DFT (PBEsol) run on Pd13Be11Ga2 in #65 finished: atomic volume = 11.5 Å³/atom
the study of adsorption in HSE06 (starting from r²SCAN's structures) run on HfTaGaB3 in #63, (010) face finished: ΔE_ads(CO) at the HSE06 level = -0.46 eV
r2SCAN meta-GGA run on Hf9GaGe4 in #140, (114) face finished: surface formation energy = 2.00 J/m²
band alignment in G0W0 (on r²SCAN's bands) run on BiSc2SbO8 in Cm, (010) surface finished: G₀W₀ ionisation potential (IP) = 8.88 eV, electron affinity χ of the lowest-energy surface from G_0W_0 = 6.67 eV
DD-r²SCANH with spin-orbit coupling run on BaLuCuSe3 in #63 finished: lowest direct band-to-band transition energy minus band gap in DD-r2SCANH = 0.29 eV
r2SCAN meta-GGA run on Re2FeNi12Ir8B6 in #225 finished: modulus of rigidity = 81 GPa, Young's modulus = 222 GPa
r²SCAN+rVV10 run on CuInAs2O4BrF in #2 finished: modulus of rigidity = 13 GPa, Young's modulus = 34 GPa
DFT (PBEsol) run on LaThB4C2 in #166, (10-14) face finished: surface formation energy = 1.62 J/m²
r2SCAN meta-GGA run on ScGa2 in #74, (103) face finished: surface formation energy = 1.06 J/m²
HSE06+D3 run on Bi2S3 in Pnma finished: formation energy per atom = -0.43 eV per atom [lab value: formation enthalpy = -143.1 kJ/mol (298 K, tabulated standard enthalpy of formation)]
HSE06 hybrid DFT run on Nb2O5 in #55 finished: calculated E_gap = 3.02 eV [lab value: Nb2O5 (U3O8 type): band gap = 3.3 eV]
r2SCAN meta-GGA run on LaPt3Ga4 in #123 finished: magnetic moment per atom = 0.00 μB per atom